Simulation summary

compound; space group; case; method; remark; result; experiment
Ca2AlTaO6; I4/m; -; DFT (LDA); -; calculated band-gap energy 4.01 eV; -
In2Ga3AlSb6; Cm; -; SevenNet-l3i5 (machine-learned potential); -; Debye temperature ΘD from the average sound velocity 183.1 K; -
Heusler MnNi2Sn; -; -; DFT-PBE; -; "D(E) averaged from about 0.2 eV below to about 0.2 eV above EF 0.651 states/eV per atom; average vF 4.493 10⁵ m/s; DOS spin polarization near EF -26.23 %; Hill-averaged shear modulus GH 37.76 GPa; VRH Young's modulus 104.0 GPa; stiffness matrix element C11 155.7 GPa"; -
MgZnO2; P-4m2; +1.8% shear strain between [100] and [001]; rigid-ion Morse (force field); -; "strain energy per atom 0.753 meV atom⁻¹; shear stress τ 1.125 GPa"; -
WSeTe; -; 2D sheet; RPBE; doubtful; ionisation energy 4.49 eV; -
YNbO4 (yttrium orthoniobate); P21/c; -; PBE0@PBE; -; calculated band-gap energy 4.79 eV; YNbO4 (C2/c): band gap 4.1 eV (powder, absorption edge and luminescence excitation)
Hf2Zr3SiCN3; Imm2; -; DFT-PBE; -; cell volume per atom 13.7 Å³ per atom; -
TiPBr; -; 2D sheet, -3% uniaxial strain in its plane, at right angles to a shortest lattice vector; DFT-PBEsol; -; "D(E) averaged from about 0.2 eV below to about 0.2 eV above EF 0.203 states/eV per atom; strain energy per atom 13.37 meV atom⁻¹; uniaxial membrane stress (negative in compression) -5.326 N/m"; -
wurtzite indium(III) nitride; P63mc; +3% biaxial strain in the (0001) plane, other dimensions held; PET-OMat-S+D3(BJ) (machine-learned potential); -; "strain energy per atom 24.83 meV atom⁻¹; mean biaxial stress (tension positive) 7.925 GPa"; -
SnPtSe4; -; 2D sheet; DFT-r2SCAN; -; calculated band-gap energy 1.07 eV; -
Ba2YNbO6; Fm-3m; -4.5% uniaxial strain along [111], other dimensions held; MACE-MPA-0 (machine-learned potential); -; "strain energy per atom 23.38 meV atom⁻¹; uniaxial stress σ (positive in tension) -11.15 GPa"; -
CaSbO3; Pm-3m; -; DFT-r2SCAN; -; D(E) averaged from about 0.2 eV below to about 0.2 eV above EF 0.129 states/eV per atom; -
FePt2Ni; Pmmm; +1.2% uniaxial strain along [001]; DFT-PBEsol; -; "a 2.676 Å; b lattice parameter 3.613 Å; lattice constant c 5.449 Å; calculated density 15.91 g/cm³; mean nearest-neighbour distance 2.626 Å; minimum first-shell distance around Fe 2.634 Å"; unstrained FePt2Ni (ferronickelplatinum, P4/mmm): density 15.39 g/cm³ (calculated from X-ray cell)
Ta2NbMoP4; P3m1; -; DFT-r2SCAN; -; "calculated density 9.041 g/cm³; mean nearest-neighbour distance 2.507 Å; a 3.303 Å; lattice constant c 13.11 Å; average nearest-neighbor distance at the 6-coordinate Nb site 2.531 Å"; -
RuPdAl2; P4/mmm; -; SevenNet-0 (machine-learned potential); -; lowest Γ-point phonon frequency excluding acoustic modes (imaginary reported as negative) 94.37 cm⁻¹; -
Ti2WC3; I4/mmm; -; MACE-MPA-0 (machine-learned potential); -; E_f -0.64 eV per atom; -